Computed values

La3YO6 (Ia-3) by r2SCAN+rVV10 -> density 5.75 g/cm³, energy above competing phases 38 meV/atom, cohesive energy 7.16 eV/atom
Zr8N5 (P-4m2), dilute Bi solute by DFT (PBEsol) -> heat of solution of Bi on Zr's site 3.10 eV, heat of solution of Bi on Zr's site at saturation 3.95 eV, change of volume by one atom of Bi on Zr's site 6.3 Å³
BaSr4O5 (I4/m) by DFT (r2SCAN) -> shear modulus 53 GPa, Young's modulus 133 GPa
IrCuGa2 (Cmme) by DFT (r2SCAN) -> density 12.09 g/cm³, energy above competing phases 12 meV/atom, cohesive energy 4.54 eV/atom, states at Fermi level 0.10 per eV per atom
Mg3Rh2Al (Fd-3m) by DFT (r2SCAN) -> energy of formation -0.62 eV per atom
La3SnN2 (Pmmn) by DFT (r2SCAN) -> energy of formation -1.30 eV per atom
Cu(CO)(HSO4) (P2_1/c) by r2SCAN+rVV10 -> net moment 0.00 μB per atom
ScWSi (P-62m), (10-10) surface by DFT-LDA -> surface energy 2.34 J/m²
Lu2In (P63/mmc), (21-30) surface by r2SCAN+rVV10 -> work function 3.64 eV
Li2PrGe2 (I4/mmm), (110) surface by DFT (r2SCAN) -> surface energy 1.04 J/m²
orthorhombic YMnO3 by DFT (r2SCAN) -> largest atomic moment 3.23 μB, magnetisation 0.00 T, lead of parallel spins over the best other order -6 meV per magnetic atom [observed: ordered moment 3.89 μB (for Mn, 1.7 K, neutron powder diffraction); YMnO3 (hexagonal, P63cm): saturation moment per atom 0.04 μB (in a saturating field, average per Mn over oxygen-deficient strained film on Al2O3 with coexisting ferromagnetic and antiferromagnetic regions, SQUID magnetometry)]
GaRuO4 (P2/c) by DFT (r2SCAN) -> density 6.39 g/cm³, energy above competing phases 20 meV/atom, cohesive energy 4.87 eV/atom
Pr4Ni8H (Pmm2), spin polarization neglected by DFT (r2SCAN) -> volume 15.3 Å³ per atom
ScInS3 (I4_1/amd) by r2SCAN+rVV10 -> hole self-trapping energy 0.31 eV, depth of the self-trapped hole's level 1.10 eV
MgMnBi (P2_1/m) by DFT (r2SCAN) -> bulk modulus 43 GPa
V2AlC MAX phase (0001) surface, slab: large by the study of adsorption in BEEF-vdW (on RPBE's structures) -> spread of the adsorption energy of CO over BEEF-vdW's ensemble 0.20 eV
Sc9In3N2 (P4/mmm) by r2SCAN+rVV10 -> theoretical band gap 0.00 eV
CsAu3Si2 (P6/mmm) by DFT (r2SCAN) -> net moment 0.00 μB per atom
CaAg2Ga (1 0 0) surface (Pnma) by DFT (r2SCAN) -> surface energy 0.95 J/m²
MnPt6Sb (Fm-3m) by DFT (r2SCAN) (remark: with most of the surface rearranged) -> mean surface energy of the equilibrium shape 1.50 J/m², flatness of the equilibrium shape 1, elongation of the equilibrium shape 1, sphericity of the equilibrium shape 0.96, formation energy of a 5 nm particle -0.164 eV per atom
Ti2Pt3 (Cmcm) by DFT (r2SCAN) -> adsorption energy of H by r2SCAN -0.53 eV, adsorption energy of S by r2SCAN -2.574 eV, adsorption energy of H less that of S by r2SCAN 2.04 eV
Hf2SiC (10-10) surface (P6_3/mmc) by RPBE -> adsorption energy of N by RPBE -1.53 eV
In3GaBi4 (P-43m) by r2SCAN+rVV10 -> shear modulus 8 GPa, Young's modulus 21 GPa
Ag2AlBO4 (I-4) by evGW0 from r2SCAN -> least direct gap by evGW0 3.57 eV
ScHf (P-6m2) by DFT (PBEsol) -> density 8.35 g/cm³, energy above competing phases 22 meV/atom, states at Fermi level 1.48 per eV per atom
HfCu (P4/nmm), spin polarization neglected by r2SCAN+rVV10 -> shear modulus 60.1 GPa, Young's modulus 158 GPa
LiMg24Ni7O32 (1 0 2) surface (P4/mmm) by DFT (r2SCAN) (remark: may be polar) -> surface energy 1.78 J/m²
Mg2OSe (I-42d) by hybrid DFT (HSE06) -> theoretical band gap 2.72 eV
MgCdSe2 (P-4m2) by r2SCANh -> theoretical band gap 2.59 eV
Dy6RuCd5 (Cmmm) by DFT (r2SCAN) (remark: 4f moments left out) -> net moment 0.00 μB per atom
Al2Ti7O15 (C2/m) by DFT (r2SCAN) -> density 4.17 g/cm³, energy above competing phases 5 meV/atom, cohesive energy 6.70 eV/atom, states at Fermi level 0.28 per eV per atom
GdMn3V4O12 (Im-3) by DFT (r2SCAN) -> theoretical band gap 0.00 eV